Calculations on NpHfC2 (Fm-3m) with r²SCAN+rVV10 yield a volume per atom of 12.5 A^3/atom.
With PBEsol, we obtain for Y3Np2Au2In4 (Pbam) a volume per atom of 23.5 A^3/atom.
Calculations on ZnCo2S4 (Pmn21) with r²SCAN+rVV10 yield a volume per atom of 19.1 A^3/atom.
Calculations on YPd2Cd (Fm-3m) with PBE yield a volume per atom of 19.6 A^3/atom.
Calculations on Na2Zn2O3 (P21/c) with r²SCAN yield a volume per atom of 12.7 A^3/atom. Experimentally, Na2Zn2O3 (P21/c) has a volume of 12.91 Å³/atom (diffraction).
Calculations on PaF5 (I422) with r²SCAN+rVV10 yield a volume per atom of 11.1 A^3/atom.
Calculations on AlF3 (P42/mnm) with r²SCAN yield a volume per atom of 10.3 A^3/atom. When AlF3 (R-3c) is measured, the volume is 10.90 Å³/atom (diffraction).
With r²SCAN, we obtain for W2FeB2 (Immm) a volume per atom of 10.3 A^3/atom.
Calculations on LiBO2 (C222) with r²SCAN yield a volume per atom of 7.0 A^3/atom. As measured, LiBO2 (P21/c) has a volume of 9.26 Å³/atom (diffraction).
Calculations on wurtzite-derived Mg2PN3 with r²SCAN yield a volume per atom of 10.8 A^3/atom. Measurements on it find a volume of 10.87 Å³/atom (diffraction).
With r²SCANh, we obtain for Fe2O(AsO4) (I41/amd) a volume per atom of 12.0 A^3/atom.
With r²SCAN, we obtain for YMn4B (P6/mmm) a volume per atom of 14.6 A^3/atom.